Computed values

| Crystal | Symmetry | Case | Theory | Remark | Result | measured |
|---|---|---|---|---|---|---|
| ErScNi | P-62m | - | r²SCAN | - | volume 20.5 Å^3/atom | - |
| SnTe | P213 | - | r2SCAN+rVV10 | - | volume 32.8 Å^3/atom | SnTe (Fm-3m): volume = 31.45 Å³/atom (diffraction) |
| Al3HS4 | C2, monoclinic | point defect Be_Al | r2SCAN, against HSE06's band edges | - | donor level below the CBM 2.07 eV | - |
| Th2MoO5 (101) surface | I4/m, tetragonal | - | r²SCAN | - | E_surf 1.47 J/m^2 | - |
| WAs2O7 | P1, triclinic | - | r2SCAN+U | - | shear elastic modulus 18 GPa; Young modulus 44 GPa | - |
| Zr10Rh9Bi10 | C222, orthorhombic | - | r²SCAN | - | incompressibility 127 GPa | - |
| Pt4Si (001) surface | I4_1/amd, tetragonal | - | r²SCAN | - | E_surf 1.67 J/m^2 | - |
| monoclinic Dy2O3 | - | - | r²SCAN | - | ΔEf -3.88 eV/atom | Dy2O3 (Ia-3): formation enthalpy = -446 kcal/mol (298 K) |
| MnAlSi | C2/c | (10-1) surface, no spin | r²SCAN | - | E_surf 2.16 J/m^2 | - |
| Zr2Ru3OsSi2 | Pn-3m, cubic | - | r²SCAN | - | ΔEf -0.71 eV/atom | - |
| Al3SiCN3 | Cmc2_1, orthorhombic | - | r²SCAN | - | ΔEf -1.23 eV/atom | - |
| Cu3Ti3O8 | P4332 | - | r²SCAN | - | ΔEf -2.28 eV/atom | - |
| KLaCu2Sb2S6 | Pmn2_1, orthorhombic | - | r2SCAN+rVV10 | - | shear elastic modulus 20 GPa; Young modulus 51 GPa | - |
| Ag2HgSnTe4 | I-4, tetragonal | - | r2SCAN+rVV10 | - | shear elastic modulus 13 GPa; Young modulus 35 GPa | - |
| Cs2Ag | P-3m1 | - | r2SCAN+rVV10 | the magnetic order is undecided | maximum local magnetic moment 0.03 μ_B; magnetization 0.03 T; absolute value of the spin polarization at EF 3 % | - |
| Mg3Si4O10(O2) | P-1 | - | HSE | - | theoretical bandgap 5.65 eV | - |
| Be2NiAl2GeO8 | P2_1/c, monoclinic | - | r2SCAN+U | - | magnetization M 0.00 μB/atom | - |
| half-Heusler ScPtSb | F-43m, cubic | - | r²SCAN | - | magnetization M 0.00 μB/atom | - |
| Fe6Co3Sn7Ge2 | P6/mmm, hexagonal | - | GGA-PBEsol | - | shear elastic modulus 73 GPa; Young modulus 185 GPa | - |
| LiNi6I12Br | R-3, rhombohedral | - | r2SCAN+rVV10 | - | maximum local magnetic moment 1.36 μ_B; magnetization 0.00 T; E(lowest non-FM order) − E(FM) -111 meV per magnetic atom | - |
| Na4O(OH)2 | I4/mmm, tetragonal | - | r2SCAN+rVV10 | - | ΔEf -1.39 eV/atom | - |
| NaAlSi | P4/nmm | - | r2SCAN+rVV10 | - | magnetization M 0.00 μB/atom | - |
| Sn12Ge11SeO48 | P2/m | - | B3LYP | - | theoretical Eg^SOC 2.52 eV; crystal density 6.43 g cm⁻³; E_hull (compound itself excluded from the hull) 111 meV/atom | - |
| Ga17As15 | I-43m, cubic | - | r2SCAN+rVV10 | - | shear elastic modulus 33 GPa; Young modulus 85 GPa | - |